{"compound": "GdCuAl4Ge2", "space_group": "C2/m", "method": "DFT-PBEsol", "volume [Å³ per atom]": 18.6}
{"compound": "CuAu3", "space_group": "I4/mmm", "system": "(100) slab, thickness t = 5.9 Å", "method": "HSE12s", "remark": "doubtful: it includes the strain energy of another functional's geometry", "surface energy σ [J m⁻²]": 1.07}
{"compound": "PtZrSSe3", "space_group": "Cm", "system": "2D sheet, 2 monolayers", "method": "HSE06+D3", "computed direct gap E_g,dir [eV]": 1.209, "direction-averaged hole mass m_h (harmonic mean) [m_0]": 0.449}
{"compound": "Zn3TiZr2", "system": "slab cut parallel to the (101) plane, t_film ≈ 12 Å, surface ∥ parent {310}_cubic", "method": "HSEsol", "work function φ [eV]": 4.01}
{"compound": "IrNi5Cu2", "space_group": "Immm", "method": "DFT-PBEsol", "D(E) averaged from about 0.4 eV below to about 0.4 eV above E_F [states/eV per atom]": 1.520, "spin polarization around the Fermi energy [%]": -10.63, "highest spin moment of any atom [Bohr magnetons]": 0.163}
{"compound": "ZrPdAs2", "space_group": "P4/nmm", "method": "MGGAC", "computed band gap [eV]": 0.00}
{"compound": "CuInSe2", "space_group": "I-42m", "method": "DFT (r2SCAN)", "volume [Å³ per atom]": 26.6, "measured": "CuInSe2 (I-42d): volume = 24.24 Å³/atom (diffraction)"}
{"compound": "WSe2", "space_group": "P-6m2", "system": "neutral W vacancy (site 1 of 3), in the selenium-rich limit, using a cell of 36 atoms", "method": "rVV10", "remark": "doubtful", "energy of formation [eV]": 2.69}